First-principles data

1. RbTl3Br2Cl2 in R-3m, no. 166: HSE06 calculated direct gap E_g^dir 3.61 eV
2. Cs3AsBr3Cl3 in R3c: r2SCAN+rVV10 V/N 39.3 Å³ per atom
3. Cs2Tl in Fm-3m, no. 225: PBE density 3.53 g/cm3, energy above the lowest-energy combination of other phases 141 meV per atom, atomisation energy per atom 1.09 eV/atom, total density of states (TDOS) at E_F 0.34 per eV per atom
4. TmLuO3 in R-3, no. 148: r²SCAN V/N 13.7 Å³ per atom
5. USbTe in P4/nmm, no. 129: PBE maximum local moment m_max 2.44 Bohr magnetons, saturation magnetization 0.36 T, magnitude of the spin polarisation P at the Fermi energy 87 %, lowest energy among non-FM spin configurations, referenced to FM 4 meV per magnetic atom [experiment: ordered moment = 1.93 μB (tetragonal P4/nmm, single crystal, for U, magnetization), saturation moment per atom = 0.6433 μB (2 K, vibrating-sample magnetometry)]
6. Tl3CoCl5 in P2221, no. 17: r2SCAN+U+rVV10 magnetization M 0.00 Bohr magnetons per atom
7. CuSnF8 in C2/m, no. 12: HSE06 calculated direct gap E_g^dir 1.76 eV
8. BaPb2TeO6 in R-3, no. 148: DD-r2SCANH with spin-orbit coupling excess of the smallest direct bandgap over the fundamental bandgap at the DD-r2SCANH level 0.21 eV
9. LiFePdF6 in P312, no. 149: r2SCAN+U formation enthalpy -2.30 eV/atom
10. Cd2SnS4 in Imma, no. 74: r2SCAN+rVV10 calculated bandgap 0.59 eV
11. K3Au3Bi2 in R-3m, no. 166: r2SCAN+rVV10, under hydrostatic pressure B (hydrostatic compression) 24 GPa
12. K2AgAs in Cmcm, no. 63: r2SCAN+rVV10 formation enthalpy -0.49 eV/atom